First-principles data

Crystal & Symmetry & System & Functional & Calculated bandgap [eV] & expt. \\
\hline
wolframite-type MgWO$_4$ & P2/c & -1% uniaxial strain along [010] & hybrid DFT (HSE06) & 4.9 & unstrained MgWO4 (wolframite, monoclinic, P2/c): band gap 4.06 eV \\
ordered MgS$_{0.2}$Se$_{0.2}$Te$_{0.6}$ & R3m & +2.4% uniaxial strain along [1-100], other dimensions held & optB88-vdW & 1.8 & - \\
Li2BaSiO4 & I-42m & +2% biaxial strain in the (100) plane & hybrid DFT (HSE06) & 6.2 & - \\
PbHgTe$_2$ & C2/m & - & DFT (PBEsol) & 0.0 & - \\
Sn$_6$CuTeSe & P-6 & - & hybrid DFT (HSE06) & 0.0 & - \\
HgSiSe & P21/m & - & DFT (LDA) & 0.0 & - \\
C4H4O2 & P-1 & at 4 GPa & HSE06+D3 & 5.0 & - \\
cubic Ag$_3$PO$_4$ & - & - & hybrid DFT (HSE06) & 1.8 & - \\
C$_4$H$_{10}$F$_4$GeS$_2$ & P2$_1$/c & - & HISS & 6.5 & - \\
SnSi5 & C222 & - & GLLB-SC & 0.6 & - \\
Ag$_2$Cu$_5$ & C2/c & - & DFT (PBEsol) & 0.0 & - \\
Ga5Sn3 & P4/mmm & - & DFT (r2SCAN) & 0.0 & - \\
NiAs-type ZrTe & P6$_3$/mmc & - & hybrid DFT (HSE06) & 0.0 & - \\
CdAl$_2$SnO$_6$ & P-3m1 & -2% biaxial strain in the (0001) plane & rev-vdW-DF2 & 0.0 & - \\
ordered SnSe$_{0.5}$Te$_{0.5}$ & - & ultrathin sheet & hybrid DFT (HSE06) & 0.9 & - \\
ferruccite (NaBF4) & Cmcm & -1.2% uniaxial strain along [001] & HSE06@PBE & 10.4 & - \\
GeSe$_3$ & P2$_1$/m & +1.6% biaxial strain in the (001) plane & LAK & 0.2 & GeSe3 (amorphous): optical gap 2.04 eV (film, evaporated, as-deposited, Tauc plot) \\
TaCoAgAl & F-43m & on the lattice of TaRuAgAl & DFT (LDA) & 0.0 & - \\
Ba$_2$C$_3$ & Pnnm & - & DD-PBE0 & 1.4 & - \\
C$_{26}$H$_{16}$O$_2$ & P2$_1$/c & +1% biaxial strain in the (010) plane & B1WC & 2.7 & - \\
SrCd$_2$Hg$_6$ & Immm & - & DFT (r2SCAN) & 0.0 & - \\
PbCdSSe & R-3m & - & hybrid DFT (HSE06) & 1.1 & - \\
Fe$_4$CoNi$_{15}$ & P4/mmm & -1% uniaxial strain along [110] & HISS & 0.0 & - \\
TiW$_2$CrN$_2$ & P4mm & - & DFT (r2SCAN) & 0.0 & - \\